Simulation summary

[PBEsol] ScGaAl₂N₄ in Pm, +1.5% [010] uniaxial strain: maximum first-shell Sc–neighbour separation r_max = 2.129 Å, mean strain normal to the load axis = -0.441 %
[PBE] Cd6S3SeTe2 in P3m1, +4.5% biaxial strain in the (0001) plane, other dimensions held: mean NN distance = 2.693 Å, shortest Cd–neighbor distance in the first coordination shell = 2.602 Å, maximum first-shell Cd–neighbour separation r_max = 2.925 Å
[PBE] FeSb₂ in Pnnm, ε_biax = -1.5% in the (010) plane: calculated energy band gap = 0.00 eV [experiment: unstrained FeSb2 (marcasite, Pnnm): band gap 0.03 eV (single crystal, electrical resistivity)]
[PBEsol] Pb4SnSe5 in I4/mmm: heat of formation = -0.58 eV atom⁻¹
[HSE06@PBE] KCNSe in Pbcm: calculated energy band gap = 4.71 eV
[PBE] WMoTe4, sheet: effective mass of electrons = 0.43 mₑ
[rSCAN] BaSrZrTiO₆ in Pmm2, ε_biax = +1.5% in the (001) plane: effective mass of electrons = 1.91 mₑ
[MACE-MPA-0 (machine-learned potential)] B2 MgSc in Pm-3m (remark: without LO-TO splitting): highest optical phonon frequency at Γ = 253 cm-1
[PBE] BaSrZr₂O₆ in Amm2, under biaxial strain of +3% in the (010) plane, other dimensions fixed: mean NN distance = 2.236 Å, shortest O–neighbor distance in the first coordination shell = 2.076 Å, maximum first-shell O–neighbour separation r_max = 2.202 Å
[HSE06@PBE] LaLuAl₂O₆ in I4̄2m, at 6 GPa: calculated minimum vertical band gap = 5.650 eV
[r2SCAN] PtAs2 in Pnnm, on the lattice of NiAs2: density of states within about 0.2 eV of the Fermi energy = 0.067 states/eV per atom
[r2SCAN] SnSi₇C₈ in P3m1: calculated minimum vertical band gap = 2.618 eV
[PET-OMat-S (machine-learned potential)] SnO₂ in P3₂21, in the TiO₂ lattice (remark: without LO-TO splitting): highest optical phonon frequency at Γ = 772 cm-1 [experiment: unstrained SnO2 (rutile, P42/mnm): highest zone-centre phonon 776 cm⁻¹ (single crystal, B2g, Raman)]
[SevenNet-0 (machine-learned potential)] LuTbMn4 in F-43m: volume = 15.5 Å³ per atom
[MACE-MPA-0 (machine-learned potential)] InAu₇O₄ in C2/m: volume = 18.9 Å³ per atom
[MACE-MPA-0 (machine-learned potential)] HfZrTi2O8 in Imm2, +0.8% biaxial strain in the (001) plane: volume = 12.0 Å³ per atom